As measured, NaBiO3 (R-3) has a volume of 14.30 Å³/atom (diffraction). We ran r2SCAN+rVV10 on ilmenite sodium bismuthate [R-3] and found that its mean atomic volume is 14.1 A^3/atom.
When a thin film exposing the (100) face of Ca3Hg2 (about 8 Å thick, with Mg for the outermost Hg) is calculated with GGA-PBEsol (remark: doubtful), the density of states N(E) averaged over approximately E_F ± 0.2 eV is 0.736 states/eV per atom.
We ran r²SCAN on Ti3CrN4 [C2/m] and found that its density of states N(E) averaged over approximately E_F ± 0.2 eV is 0.433 states/eV per atom, its spin polarization ratio near the Fermi energy is 0.08 % and its largest on-site spin moment is 1.981 Bohr magnetons.
We ran GGA-PBEsol on Ru3Cu [P-6m2] and found that its density of states N(E) averaged over approximately E_F ± 0.2 eV is 0.751 states/eV per atom and its mean carrier speed at the Fermi energy is 4.992 10⁵ m/s.
We ran GGA-PBEsol on Pb4S3Se(10-10) [R-3m] (3.6 Å film) and found that its mean distance to the closest neighbouring atom is 2.659 Å, its extent of the slab's atomic coordinates along the surface normal is 3.355 Å and its shortest interatomic contact is 2.528 Å.
We ran GGA-PBE on Zn6S2Se3Te [P3m1] and found that its computed max. energy gap near E_F is 0.337 eV and its computed HOMO-LUMO gap is 0.337 eV.
When a neutral Ta vacancy in TaNbCo4 [F-43m] (24-atom cell) is calculated with GGA-PBEsol (remark: doubtful), the total spin magnetic moment of the cell is 0.031 Bohr magnetons.
We ran HSE06@PBE on hafnia(100) [P4_2/nmc] (7.2 Å film) and found that its IP is 7.06 eV.
When hexagonal lanthana(0001) [P-3m1] (12.4 Å film) is calculated with GGA-PBE, the E_surf is 0.63 J m-2.
When Li4AlGa3C4 [P-43m] is calculated with GGA-PBEsol, the longitudinal wave speed c_L in a polycrystal is 8.325 km s⁻¹, the shear sound speed (polycrystalline) is 5.439 km s⁻¹ and the Θ_D (elastic) is 825.2 K.
When MoSiC2(11-20) [R3m] (4.7 Å film) is calculated with GGA-PBE, the E_surf is 1.80 J m-2.
We ran PBE+D3 on a neutral vacant gold site in Li3Au [Fm-3m] (32-atom cell, Au-rich) (remark: doubtful: it includes the strain energy of another functional's geometry) and found that its formation enthalpy is 2.19 eV.
We ran PET-MAD-S 1.6 (machine-learned potential) on carbon-site boron in Zr2CSn MAX phase (1 in 8) and found that its substitution energy E_sub is 0.93 eV.
When CdSiCTe [R3m] is calculated with GGA-PBEsol, the density of states N(E) averaged over approximately E_F ± 0.2 eV is 0.187 states/eV per atom and the mean carrier speed at the Fermi energy is 3.442 10⁵ m/s.
When nitrogen-site carbon (site 2 of 4) in Ge3Si3N8 [C2] (1 in 16) is calculated with GGA-PBEsol, the substitution energy E_sub is 3.03 eV.
When TiGeSi [Fdd2] is calculated with MACE-MPA-0 (machine-learned potential), the mean atomic volume is 15.0 A^3/atom.
We ran GGA-PBE on La4HfZr3O14 [R-3m] and found that its electron effective mass is 1.08 m0.
When the (0001) surface of GaAlO3 [R-3] (4.5 Å film) is calculated with MACE-MPA-0+D3(BJ) (machine-learned potential), the E_surf is 1.47 J m-2.
We ran HSE on SnGe2Te3(010) [Cm] (4.3 Å film) and found that its IP is 4.96 eV.
We ran r²SCAN on a neutral vacant boron site in hexagonal rhenium diboride (54-atom cell) and found that its density of states N(E) averaged over approximately E_F ± 0.4 eV is 0.258 states/eV per atom.
We ran GGA-PBEsol on TiPtSi2 [Pmn2_1] and found that its density of states N(E) averaged over approximately E_F ± 0.2 eV is 0.438 states/eV per atom.
We ran GGA-PBEsol on a neutral vacant silicon site (next to 1 Ir, 3 Ru and 6 Si) in RuIr2Si6 [P-3m1] (36-atom cell, from the pure elements) and found that its formation enthalpy is 1.36 eV.
We ran rSCAN on a free-standing 2D crystal of In2SeS [P-3m1] (2 layers) and found that its electron affinity χ is 4.67 eV.
When L12 PtAu3 is calculated with PET-OMAD-S (machine-learned potential), the VRH shear modulus G is 27.72 GPa, the VRH Young's modulus is 79.25 GPa, the ΔH_mix from the Fm-3m end members Pt and Au is 30.22 meV atom⁻¹, the Voigt-Reuss-Hill Poisson ratio ν_VRH is 0.429, the longitudinal wave speed c_L in a polycrystal is 3.355 km s⁻¹ and the shear sound speed (polycrystalline) is 1.179 km s⁻¹.